| compound | symmetry | theory | remark | result | expt. |
|---|---|---|---|---|---|
| hexagonal nickel | P63/mmc, no. 194 | r²SCAN | - | electronic DOS in a window of about ±0.2 eV centered on the Fermi energy 1.204 states/eV per atom; Fermi-surface average of vF 2.722 10⁵ m/s; spin polarisation near the Fermi level -75.56 %; max. atomic spin moment ms 0.743 μ_B | Ni (Fm-3m): ordered moment 0.62 μB (for Ni, neutron scattering) |
| cubic ordered CdHf0.5Zr0.5O3 | Fm-3m, no. 225 | GGA-PBEsol | doubtful | electronic DOS in a window of about ±0.2 eV centered on the Fermi energy 0.067 states/eV per atom | - |